Calculated properties

According to DFT-r2SCAN, Al ((110) biaxial strain, ε$_∥$ = +1%, ε$_⊥$ = 0) has an electron-phonon resistivity at 300 K of 2.3 μΩ·cm. Experimentally, unstrained Al (Fm-3m) has a resistivity of 2.65 μΩ cm (bulk metal).

At the DFT-PBE level, fluorite-type PtGa$_2$ (space group Fm$\bar{3}$m) (shear strain of +1.12% between the [110] and [001] directions) shows a density of states N(E) averaged over approximately E$_F$ ± 0.2 eV of 0.419 states/eV per atom, a mean Fermi speed of 9.851 10⁵ m/s, an elastic strain energy of 0.220 meV atom⁻¹ and a shear stress of 0.333 GPa.

According to AM05, hexagonal close-packed Mg has a density of states N(E) averaged over approximately E$_F$ ± 0.2 eV of 0.426 states/eV per atom, a Drude plasma energy ħω_p averaged over directions of 7.643 eV, an in-plane Drude plasma frequency of 7.450 eV, a free-carrier plasma energy in the c direction of 8.015 eV, a directionally averaged resistivity–mean free path product of 9.448 10⁻¹⁶ Ω m² and a ρ$_{0λ}$ within the basal plane of 9.803 10⁻¹⁶ Ω m².

According to DFT-PBEsol, B2 RuGa (space group Pm$\bar{3}$m) (ε$_{biax}$ = +1% in the (110) plane) (remark: without LO-TO splitting) has a highest optical phonon frequency at Γ of 227 cm-1.

At the DFT-PBEsol level, C2 Ge1 Si1 (space group R3m) shows a Voigt–Reuss–Hill shear modulus of 148.4 GPa, an E$_{VRH}$ of 350.2 GPa, a second-order elastic constant C$_{11}$ of 426.9 GPa, a second-order elastic constant C$_{12}$ of 76.08 GPa and a second-order elastic constant C$_{13}$ of 42.40 GPa.

According to vdW-DF2, NbMo (space group P4/nmm) (2 + 2 superlattice) has a density of states N(E) averaged over approximately E$_F$ ± 0.4 eV of 0.740 states/eV per atom.

According to DFT-PBE, half-Heusler TiNiGe (space group F-43m) has a bulk modulus K of 146 GPa.

At the DFT-PBEsol level, Ag2 O3 Si1 (space group Cmcm) shows a lowest q = 0 optical phonon frequency ν$_{opt}$ (minus sign if imaginary) of 17.15 cm-1.

At the PET-OMAD-S (machine-learned potential) level, Cd1 Hg1 Se1 Te1 (space group R3m) (remark: without LO-TO splitting) shows a highest optical phonon frequency at Γ of 155 cm-1.

According to DFT-PBE, L12 Ni3Ge (space group Pm-3m) has a mean Fermi speed of 1.598 10⁵ m/s.

At the DFT-PBEsol level, Al1 Ni1 (space group P$\bar{6}$m2) (remark: without LO-TO splitting) shows a highest optical phonon frequency at Γ of 370 cm-1.

According to DFT-r2SCAN, AuCu3-type LaBi$_3$ has a calculated bandgap energy of 0.00 eV.

At the DFT-r2SCAN level, beta-MoB$_2$ (ε$_{biax}$ = +1.5% in the (0001) plane) shows a cell volume per atom of 9.3 Å³/atom. Measurements on unstrained MoB2 (P6/mmm) find a volume of 8.36 Å³/atom (diffraction).

At the DFT-PBEsol level, Ga2AlN3 (space group P-3m1) shows a second-order elastic constant C$_{33}$ of 565.1 GPa, a second-order elastic constant C$_{44}$ of 144.0 GPa, an isotropic Poisson ratio (VRH) of 0.217, a polycrystalline longitudinal sound velocity of 8.584 km s⁻¹, a polycrystalline shear wave velocity of 5.161 km s⁻¹ and a Debye temperature from elastic wave velocities of 815.6 K.

At the r2SCAN+D3(BJ) level, Mg1 O1 (ε$_{biax}$ = +2.4% in the (001) plane) shows a cell volume per atom of 9.4 Å³/atom. Measurements on unstrained Mg1 O1 (Fm-3m) find a volume of 9.33 Å³/atom (diffraction).

According to PBE+D3, Ga1 N1 (ε$_{biax}$ = +0.8% in the (11$\bar{2}$0) plane) has a cell volume per atom of 11.7 Å³/atom. In experiments on unstrained Ga1 N1 (P63mc), the volume is 11.52 Å³/atom (diffraction).

At the DFT-PBEsol level, Mg1 O3 Zn2 (space group P3m1) (+1% [0001] uniaxial strain) shows a cell length a of 3.217 angstrom, a c-axis length of 7.936 angstrom, a theoretical density of 4.740 g cm⁻³, an average nearest-neighbor distance of 1.971 angstrom, a shortest center-to-vertex distance in the Mg coordination polyhedron of 1.963 angstrom and a maximum first-shell Mg–neighbour separation r$_{max}$ of 1.983 angstrom.

At the PET-MAD-S 1.6 (machine-learned potential) level, wurtzite ZnO (space group P63mc) (+0.8% biaxial strain in the (0001) plane) shows a lattice thermal conductivity at 300 K, averaged over x, y and z of 53.93 W m⁻¹ K⁻¹, a κ$_L$ (⊥ c, 300 K) of 50.32 W m⁻¹ K⁻¹, a lattice thermal conductivity in the c direction at 300 K of 61.15 W m⁻¹ K⁻¹ and an average κ$_L$ at 300 K (isotopically pure) of 60.20 W m⁻¹ K⁻¹. In the lab, unstrained ZnO (P63mc) shows a thermal conductivity of 54 W/(m K) (single crystal, along c, 300 K). In the lab, unstrained ZnO (wurtzite, P63mc) shows a thermal conductivity of 60 W/(m K) (300 K) and a thermal conductivity of 60 W/(m K) (in the basal plane).

At the PET-OMAD-S (machine-learned potential) level, Ru2 Si2 Y1 (space group I4/mmm) shows a bulk modulus K of 148 GPa.

According to DFT (LDA), rock-salt ZrN has a density of states N(E) averaged over approximately E$_F$ ± 0.2 eV of 0.322 states/eV per atom, a mean Fermi speed of 10.45 10⁵ m/s, a Voigt–Reuss–Hill shear modulus of 166.9 GPa, an E$_{VRH}$ of 418.9 GPa, a second-order elastic constant C$_{11}$ of 622.4 GPa and a second-order elastic constant C$_{12}$ of 115.3 GPa. In the lab, it shows a shear modulus of 153 GPa (rock salt, average shear modulus), a Young's modulus of 510 GPa (fcc), a C11 of 471 GPa (295 K, neutron scattering) and a C12 of 88 GPa (295 K, neutron scattering).

At the DFT-PBEsol level, Rb3KBr4 (space group Pm-3m) shows a polycrystalline shear wave velocity of 1.480 km s⁻¹ and a Debye temperature from elastic wave velocities of 144.8 K.

According to PET-OMAD-S (machine-learned potential), Os (space group P6$_3$/mmc) has a Voigt–Reuss–Hill shear modulus of 238.3 GPa, an E$_{VRH}$ of 592.3 GPa, a second-order elastic constant C$_{11}$ of 709.7 GPa, a second-order elastic constant C$_{12}$ of 232.8 GPa, a second-order elastic constant C$_{13}$ of 191.1 GPa and a second-order elastic constant C$_{33}$ of 808.1 GPa. In the lab, it shows a shear modulus of 275.2 GPa (single crystal, Hill average of measured single-crystal constants), a Young's modulus of 620 GPa (hexagonal, 298 K), a C11 of 749.5 GPa (single crystal, 300 K), a C12 of 229.9 GPa (single crystal, 300 K), a C13 of 217.8 GPa (single crystal, 300 K) and a C33 of 819.9 GPa (single crystal, 300 K).

At the DFT-PBEsol level, Al2 Ga1 N3 (space group I$\bar{4}$m2) shows a bulk modulus K of 198 GPa.

At the DFT-r2SCAN level, vacancy-ordered double perovskite Cs$_2$HfI$_6$ shows a calculated bandgap energy of 2.50 eV.